Calculated properties

At the mBJ level, RbBiZr2O6 [P4/mmm, no. 123] (on the lattice of KBiZr2O6) shows a theoretical minimum direct energy gap of 3.811 eV.
According to DFT-LDA, willemite-II Si3N4 (+2% uniaxial strain along [111], other dimensions held) has a theoretical minimum direct energy gap of 4.015 eV. In experiments on unstrained Si3N4 (Fd-3m), the band gap is 5.05 eV.
At the HSE06@PBE level, InGaO3 [R-3] (+1% uniaxial strain along [1-100]) shows a theoretical minimum direct energy gap of 3.424 eV. When unstrained InGaO3 (β-Ga2O3 type, C2/m) is measured, the band gap is 3.3 eV (approximate).
According to WC, a freestanding sheet of InSe has a theoretical minimum direct energy gap of 1.739 eV.
According to r2SCAN+D4, Sb2S3 [R-3m, no. 166] has a theoretical minimum direct energy gap of 0.584 eV. When Sb2S3 (Pnma) is measured, the smallest direct gap is 1.72 eV (single crystal, optical absorption).
According to GGA-PBEsol, ordered W0.5Mo0.5SSe [P-6m2, no. 187] (+3% biaxial strain in the (0001) plane) (remark: doubtful: the gap is so narrow that the bands may be crossed or inverted) has a theoretical minimum direct energy gap of 0.365 eV. Experiment gives W0.5Mo0.5SSe (alloy, P63/mmc) an optical gap of 1.74 eV (nanostructure, UV-Vis absorbance).
According to SCAN, AuCuCl2 [P3m1, no. 156] has a theoretical minimum direct energy gap of 0.353 eV.
At the DFT-LDA level, Cd2MgS3 [P3m1, no. 156] shows a theoretical minimum direct energy gap of 1.350 eV.
At the PBE0@PBE level, ordered Sn0.25Ge0.25Si0.5O2 [Pmmm, no. 47] (+3% biaxial strain in the (001) plane, other dimensions held) shows a theoretical minimum direct energy gap of 3.869 eV.
According to PBE0@PBE, cubic SrZrO3 [Pm-3m] has a theoretical minimum direct energy gap of 6.269 eV.
At the GGA-PBEsol level, tetragonal Ruddlesden-Popper Sr3Hf2O7 [I4/mmm] (at 10 GPa) shows a theoretical minimum direct energy gap of 3.875 eV.
According to PBE+D3(BJ), ordered Cs0.5Li0.5Te0.25Se0.75 [P3m1, no. 156] (at 0.5 GPa) has a theoretical minimum direct energy gap of 0.825 eV.
According to GGA-PBE, SiCO4 [P21, no. 4] has a theoretical minimum direct energy gap of 6.470 eV.
At the GGA-PBE level, ordered Sc0.8Al0.1In0.1N [R-3m, no. 166] shows a theoretical minimum direct energy gap of 1.170 eV.
At the GW (G₀W₀@PBE) level, TaVSe5 [Pm, no. 6] shows a theoretical minimum direct energy gap of 1.082 eV.
According to r2SCAN meta-GGA, KNa4CuSb2 [R-3m] has a theoretical minimum direct energy gap of 1.494 eV.
At the GLLB-SC level, 4H-SiC [P63mc, no. 186] (started as P63mc) shows a theoretical minimum direct energy gap of 4.730 eV. Measurements on SiC (3C, F-43m) find a smallest direct gap of 5.8 eV (X5v-X1c critical point transition, assigned with band calculation, reflectivity).
According to HSE03, ordered In0.5Al0.5P [P3m1, no. 156] has a theoretical minimum direct energy gap of 2.114 eV. Measurements on In0.5Al0.5P (zincblende random alloy, F-43m) find a smallest direct gap of 2.6 eV (film, low-temperature optical absorption).
According to HSE06 hybrid DFT, Cs3CdBr5 [I4/mcm, no. 140] (on the lattice of Cs3ZnBr5) has a theoretical minimum direct energy gap of 4.376 eV.
At the GGA-PBEsol level, ordered Hf0.25Zr0.5Ti0.25O2 [Cm, no. 8] shows a theoretical minimum direct energy gap of 3.058 eV.
At the GGA-PBE level, Sc3In3AlN7 [Cm, no. 8] (+2% biaxial strain in the (001) plane) shows a theoretical minimum direct energy gap of 1.364 eV.
At the rev-vdW-DF2 level, galena (PbS) [Fm-3m, no. 225] shows a theoretical minimum direct energy gap of 0.397 eV. Experimentally, it has a smallest direct gap of 0.41 eV (rocksalt, 300 K).
At the GGA-PBE level, MgZn2N2 [P-3m1, no. 164] shows a theoretical minimum direct energy gap of 0.169 eV.
According to r2SCAN meta-GGA, GaAlO3 [R-3, no. 148] has a theoretical minimum direct energy gap of 4.617 eV. In the lab, GaAlO3 (alloy, R-3c) shows a band gap of 6.45 eV (film, XPS energy-loss onset).
At the GGA-PBEsol level, CsCl-type CsI [Pm-3m] shows a theoretical minimum direct energy gap of 3.923 eV. In the lab, it shows a band gap of 6.14 eV (at 9 K, by three-photon spectroscopy, on a single crystal).
At the GGA-PBE level, ordered HfGe0.5Si0.5O4 [Pmmm, no. 47] shows a theoretical minimum direct energy gap of 1.645 eV.
According to r2SCAN meta-GGA, Ga2AlSb3 [P3m1, no. 156] (+1% biaxial strain in the (10-10) plane) has a theoretical minimum direct energy gap of 0.496 eV.
At the DFT-LDA level, Mg2ZrSiO6 [Pmm2, no. 25] (on the lattice of Mg2ZrTiO6) shows a theoretical minimum direct energy gap of 2.967 eV.
At the HSE06@PBE level, InAl2Sb3 [P3m1, no. 156] shows a theoretical minimum direct energy gap of 1.058 eV.
At the HSE06 hybrid DFT level, Cs2NaBiF6 [Fm-3m, no. 225] (on the lattice of Cs2CuBiF6) shows a theoretical minimum direct energy gap of 6.769 eV.
According to HSE06@PBE, ordered ZnSe0.75Te0.25 [Cm, no. 8] has a theoretical minimum direct energy gap of 1.661 eV.
At the GW (G₀W₀@PBE) level, ordered Si0.5Ge0.5 [R-3m, no. 166] (-1.5% biaxial strain in the (11-20) plane) shows a theoretical minimum direct energy gap of 1.438 eV.